Zr$_{15}$VO$_{32}$ in P1, no. 1; r2SCAN+U; bulk elastic modulus: 202 GPa
Mo$_2$Ni$_3$Ge in P6$_3$/mmc, no. 194; DFT-PBEsol; bulk elastic modulus: 260 GPa
Ca$_3$N$_2$ in P-3m1, no. 164; DFT (r2SCAN); bulk elastic modulus: 69 GPa
Sc$_5$As$_4$Te in R-3m, no. 166; DFT (r2SCAN); bulk elastic modulus: 86 GPa
SrGeTeO$_6$ in P312, no. 149; DFT (r2SCAN); bulk elastic modulus: 112 GPa
In$_2$SnTe in I-42d, no. 122; r2SCAN+rVV10; bulk elastic modulus: 39 GPa
Ag$_5$Hg$_4$P$_8$Cl$_5$ in C2/m, no. 12; DFT (r2SCAN); bulk elastic modulus: 59 GPa
TiVC$_2$ in R-3m, no. 166; DFT (r2SCAN); bulk elastic modulus: 293 GPa
Nb$_3$Sb$_2$Te$_5$ in I-43m, no. 217; r2SCAN+D4; bulk elastic modulus: 101 GPa
monoclinic BaBiO3 in C2/m; DFT (r2SCAN); bulk elastic modulus: 119 GPa; vs experiment: bulk modulus = 157 GPa (high-pressure X-ray diffraction)
CuZnP$_4$O$_{12}$ in C2/c, no. 15; r2SCAN+U; bulk elastic modulus: 67 GPa
Ba$_3$V$_2$O$_7$ in I4/mmm, no. 139; r2SCAN+U; bulk elastic modulus: 116 GPa
tetragonal Rb₂HgSnTe₄ in I-42m; DFT (r2SCAN); bulk elastic modulus: 17 GPa
FeGa$_2$O$_4$ in Imma, no. 74; r2SCAN+U; bulk elastic modulus: 201 GPa
Bi$_2$In$_2$Se$_5$ in P-3m1, no. 164; r2SCAN+rVV10; bulk elastic modulus: 40 GPa
Sr$_2$(CN$_2$)Br$_2$ in C2/m, no. 12; DFT (r2SCAN); bulk elastic modulus: 41 GPa
HfTaFe$_4$ in P-3m1, no. 164; DFT (r2SCAN); bulk elastic modulus: 169 GPa
L12 FeNi3 in Pm-3m; DFT (r2SCAN); bulk elastic modulus: 211 GPa
BaS3 in P-421m; DFT (r2SCAN); bulk elastic modulus: 38 GPa
hexagonal OsB; DFT (r2SCAN); bulk elastic modulus: 374 GPa; vs experiment: bulk modulus = 431 GPa (powder)
Ba$_3$ZrNb$_2$O$_9$ in P6$_3$/mmc, no. 194; DFT (r2SCAN); bulk elastic modulus: 148 GPa
A15 V$_3$Pd in Pm-3n, no. 223; DFT (r2SCAN); bulk elastic modulus: 181 GPa
Ba2In2O5 in Ima2; DFT (r2SCAN); bulk elastic modulus: 103 GPa
Cd$_5$OS$_4$ in I-4m2, no. 119; r2SCAN+rVV10; bulk elastic modulus: 69 GPa